- C10H10Cl2CdN6O2 (P-1), under 3 GPa: r2SCAN+D3(BJ) cell parameter a 3.551 angstrom, b lattice parameter 6.140 angstrom, c 13.99 angstrom, ρ 2.426 g/cm3, average nearest-neighbor distance ⟨dNN⟩ 1.268 angstrom, minimum first-shell distance around Cd 2.369 angstrom
- intermetallic Ti8Co7Ir (I4/mmm), under 8 GPa: DFT (PBEsol) average volume per atom 12.5 Å³ per atom
- intermetallic VWCr4 (Pmma): DFT (PBEsol) theoretical VBM–CBM gap 0.00 eV
- A15 Mo3Pt: DFT (r2SCAN) average volume per atom 15.5 Å³ per atom; vs experiment: volume = 15.50 Å³/atom (diffraction)
- copper hafnium phosphide (Cu2HfP2) (P-3m1), (0001) biaxial strain, ε = -1.5%: hybrid DFT (HSE06) density of states N(E) averaged over approximately EF ± 0.2 eV 0.085 states/eV per atom, strain energy Es 6.121 meV/atom, mean in-plane stress σ∥ (positive = tensile) -4.355 GPa
- MoPdNi2Ge2 (P4mm): MACE-MPA-0 (machine-learned potential) C44 62.27 GPa, Voigt-Reuss-Hill Poisson ratio ν_VRH 0.389
- magnesium oxide (Pm-3m): DFT (PBEsol) theoretical Eg (direct) 3.482 eV; vs experiment: MgO (Fm-3m): band gap = 7.8 eV (direct)
- perovskite RbUO3: DFT (r2SCAN) largest local magnetic moment (spin contribution) 1.086 Bohr magnetons; vs experiment: ordered moment = 0.2 μB (for U, low-temperature neutron powder diffraction)
- silicon disulfide (Pa-3): r2SCAN+D3(BJ) ρ 3.324 g/cm3, average nearest-neighbor distance ⟨dNN⟩ 2.327 angstrom, cell parameter a 5.691 angstrom, closest interatomic contact involving silicon 2.327 angstrom; vs experiment: SiS2 (orthorhombic, Ibam): density = 2.02 g/cm³
- scandium manganese lead silicide (Sc4Mn4PbSi3) (I4mm), AFM, alternating (110) planes: DFT (PBEsol) density of states N(E) averaged over approximately EF ± 0.4 eV 0.893 states/eV per atom, largest local magnetic moment (spin contribution) 0.000 Bohr magnetons, energy relative to the FM-initialized state 23.66 meV per Mn atom
- Cd3SeTe2 (P-3m1): DFT (PBEsol) average volume per atom 25.5 Å³ per atom
- Ti2ZrMoSe8 (C2/m): r2SCAN+rVV10 net spin moment 0.18 Bohr magnetons per atom
- W2RuCo2Si4 (P3m1): hybrid DFT (HSE06) E_f -0.15 eV/atom
- cesium silver zinc selenide (CsAgZnSe2) (Cmme): MACE-MPA-0 (machine-learned potential) average volume per atom 30.8 Å³ per atom
- TiIrGe (P-6m2): DFT (PBEsol) longitudinal wave velocity of the polycrystalline aggregate 5.260 km s⁻¹, transverse elastic wave velocity in the polycrystal 2.684 km s⁻¹, Debye temperature ΘD from the average sound velocity 365.2 K; vs experiment: TiIrGe (Pnma): Debye temperature = 399 K (polycrystal, calorimetric, T^3 term of low-temperature specific heat)
- polar orthorhombic zirconia: DFT (PBEsol) static dielectric constant 25.9; vs experiment: ZrO2 (phase not stated): static permittivity = 24
- Ir2I5Br (Cm): DD-r2SCANH+SOC theoretical VBM–CBM gap 2.40 eV
- Ge2Se3 (C2/c): DFT (PBEsol) E_f -0.10 eV/atom
- intermetallic CoNiAl2 (Pmma): DFT (r2SCAN) average volume per atom 11.5 Å³ per atom
- intermetallic NiAg8 (I4/mmm), +2.25% [001]/[100] shear strain: DFT (r2SCAN) (remark: doubtful: the k-mesh, or the interpolation on it, may be too coarse) density of states N(E) averaged over approximately EF ± 0.2 eV 0.317 states/eV per atom
- Mg3HgSe2Te2 (Amm2): hybrid DFT (HSE06) average volume per atom 30.4 Å³ per atom
- zirconium titanium platinum silicide (ZrTi2Pt3Si3) (P3m1), (0001) biaxial strain, ε = +1%: DFT (r2SCAN) mh* (harmonic average over directions) 0.621 m_e, strain energy Es 3.319 meV/atom, mean in-plane stress σ∥ (positive = tensile) 3.102 GPa
- tin lead silicide (Sn2Pb3Si3) (Amm2): PET-MAD-S 1.6 (machine-learned potential) average volume per atom 31.3 Å³ per atom
- Ge6Se5Te (C2/m), at 2 GPa: DFT (PBEsol) average volume per atom 21.5 Å³ per atom
- molybdenum diselenide (C2/m): SCAN (remark: doubtful: it includes the strain energy of another functional's geometry) E_f -0.58 eV/atom; vs experiment: MoSe2 (P63/mmc): formation enthalpy = -234.2 kJ/mol (powder, 298.15 K, fluorine-combustion calorimetry)
- intermetallic Au3Ga (R3): SCAN+rVV10 density of states N(E) averaged over approximately EF ± 0.4 eV 0.226 states/eV per atom
- tantalum hafnium nitride (TaHf7N4) (P3m1), (0001) biaxial strain, ε = +0.8%: hybrid DFT (HSE06) density of states N(E) averaged over approximately EF ± 0.4 eV 0.419 states/eV per atom, strain energy Es 2.533 meV/atom, mean in-plane stress σ∥ (positive = tensile) 3.409 GPa
- cubic quadruple perovskite SrMn7O12, (001) biaxial strain, ε = -3%: DFT (r2SCAN) net spin moment 1.35 Bohr magnetons per atom
- sodium barium cobalt hydride (NaBaCoH6) (F-43m): DFT (PBEsol) bulk modulus B0 37 GPa
- MgGa2GeO6 (R3): HLE17 CBM effective mass 0.31 m_e
- FeSeO (P21/c), (100) biaxial strain, ε = -1.2%: DFT (PBEsol) average volume per atom 11.4 Å³ per atom
- ytterbium scandium rhodium telluride (YbScRh2Te2) (P-4m2): PET-OMat-S (machine-learned potential) bulk modulus B0 106 GPa